Computed values

| Crystal | Space group | Case | experimental value | Functional | Remark | Result |
|---|---|---|---|---|---|---|
| TiS | No. 194 | - | - | r²SCAN | - | DOS near EF (about ±0.2 eV) 0.631 states/eV per atom; Fermi velocity averaged over the Fermi surface 2.706 10⁵ m/s |
| L21 FeCo2Si | - | +1% biaxial strain in (001), no Poisson relaxation | unstrained FeCo2Si (L2_1, Fm-3m): saturation moment per atom 1.5 μB (5 K, bulk, prepared at 1000 C) | GGA-PBEsol | - | magnetic moment 1.33 μB per atom |
| Ta2GeSi3 | No. 5 | - | - | r²SCAN | - | DOS near EF (about ±0.2 eV) 0.289 states/eV per atom |
| EuRu2GaAs | No. 107 | - | - | GGA-PBE | - | atomic volume 18.8 Å³/atom |
| CaCd9Co2 | No. 191 | - | - | DFT-LDA | - | DOS near EF (about ±0.4 eV) 0.690 states/eV per atom; near-EF spin polarization -32.51 %; maximum site-projected spin moment 0.802 Bohr magnetons |
| 19H-SiC | No. 156 | +1.5% strain applied along the [0001] axis | unstrained SiC (P3m1): volume 10.34 Å³/atom (diffraction) | MACE-MPA-0 (machine-learned potential) | - | atomic volume 10.7 Å³/atom |
| YFe2B2 | No. 139 | - | - | r2SCAN+rVV10 | - | DOS near EF (about ±0.2 eV) 0.489 states/eV per atom; near-EF spin polarization -43.37 %; maximum site-projected spin moment 1.077 Bohr magnetons |
| PtPd2 | No. 164 | lattice fixed to that of PtNi2 | - | DFT-LDA | - | calculated bandgap energy 0.00 eV |
| SnPb3TeSe3 | No. 8 | - | - | GGA-PBE | - | formation energy -0.48 eV per atom |
| Pb2Cd2Se2TeS | No. 123 | - | - | GGA-PBEsol | - | calculated bandgap energy 0.00 eV |
| Sc5GaN6 | P4/mmm | +2% biaxial strain in the (001) plane | - | GGA-PBEsol | - | ε⊥ (normal to the (001) plane) -1.173 % |
| MgInGaO4 | No. 74 | - | - | MACE-MPA-0 (machine-learned potential) | - | formation energy -2.13 eV per atom |
| Zr6NiZn | Pm-3 | - | - | r²SCAN | doubtful: it includes the strain energy of another functional's geometry | formation energy -0.06 eV per atom |
| La2Lu2N3F3 | Pm | -2% biaxial strain in the (001) plane | - | HSEsol | - | calculated bandgap energy 2.19 eV |
| Mn3Co2Ni | No. 123 | - | - | GGA-PBEsol | - | atomic volume 11.4 Å³/atom |
| ZnSiO3 | No. 44 | - | - | SevenNet-l3i5+D3(BJ) (machine-learned potential) | without LO-TO splitting | highest phonon wavenumber at q = 0 (without LO–TO splitting) 846 1/cm |